First-principles data

1. VFeSb in F-43m: DFT (PBEsol) (remark: without LO-TO splitting) highest-frequency Γ mode without LO–TO splitting 283 cm⁻¹
2. Mg2Cu3Bi in R-3m: MACE-MPA-0 (machine-learned potential) (remark: without LO-TO splitting) highest-frequency Γ mode without LO–TO splitting 261 cm⁻¹
3. B2 TiRu in Pm-3m: r2SCAN meta-GGA (remark: without LO-TO splitting) highest-frequency Γ mode without LO–TO splitting 228 cm⁻¹
4. monoclinic cesium rubidium indium chloride CsRbIn$_{2}$Cl$_{6}$ in Cm, no. 8: r2SCAN meta-GGA (remark: without LO-TO splitting) highest-frequency Γ mode without LO–TO splitting 310 cm⁻¹
5. monoclinic calcium tantalum oxide Ca$_{3}$TaO$_{4}$ in P2/c, no. 13: HSE06 hybrid DFT (remark: without LO-TO splitting) highest-frequency Γ mode without LO–TO splitting 498 cm⁻¹
6. W3Te5Se in Cm, on the lattice of W3Te5S: rVV10 (remark: without LO-TO splitting) highest-frequency Γ mode without LO–TO splitting 245 cm⁻¹
7. triclinic ordered CaAs$_{0.5}$P$_{3.5}$ in P1, no. 1: r2SCAN meta-GGA (remark: without LO-TO splitting) highest-frequency Γ mode without LO–TO splitting 476 cm⁻¹
8. tetragonal MgNi$_{2}$Al intermetallic in P4/mmm, no. 123: HISS (remark: without LO-TO splitting) highest-frequency Γ mode without LO–TO splitting 329 cm⁻¹
9. rhombohedral copper silicide Cu$_{3}$Si$_{2}$ in R-3m, no. 166, applied [0001]–[1-100] shear of +1.12%: DFT (PBEsol) (remark: without LO-TO splitting) highest-frequency Γ mode without LO–TO splitting 342 cm⁻¹
10. tetragonal Rb$_{2}$MgSiO$_{4}$ in I-42m, no. 121: HSE06 hybrid DFT (remark: without LO-TO splitting) highest-frequency Γ mode without LO–TO splitting 882 cm⁻¹
11. stannite-type Cu$_{2}$ZnSnS$_{4}$: DFT (PBEsol) (remark: without LO-TO splitting) highest-frequency Γ mode without LO–TO splitting 343 cm⁻¹; vs experiment: Cu2ZnSnS4 (I-4): highest zone-centre phonon 352 cm⁻¹ (single crystal, polarised Raman scattering)
12. orthorhombic SrSn$_{3}$Te$_{3}$Se in Amm2, no. 38: r2SCAN meta-GGA (remark: without LO-TO splitting) highest-frequency Γ mode without LO–TO splitting 142 cm⁻¹
13. trigonal InGa$_{2}$AsSb$_{2}$ in P3m1, no. 156, biaxial ε$_{∥}$ = -4.5%, (10-10) plane: HSE06 hybrid DFT (remark: without LO-TO splitting) highest-frequency Γ mode without LO–TO splitting 241 cm⁻¹
14. BaTiF6 in Fm-3m: DFT-LDA (remark: without LO-TO splitting) highest-frequency Γ mode without LO–TO splitting 648 cm⁻¹
15. cubic BaSrCrTaO$_{6}$ in F-43m, no. 216: HSE12 (remark: not the ground state; without LO-TO splitting) highest-frequency Γ mode without LO–TO splitting 861 cm⁻¹
16. 1T-SiTe$_{2}$ in P-3m1, no. 164, +2% uniaxial deformation along [11-20], cell otherwise fixed: BEEF-vdW (remark: without LO-TO splitting) highest-frequency Γ mode without LO–TO splitting 297 cm⁻¹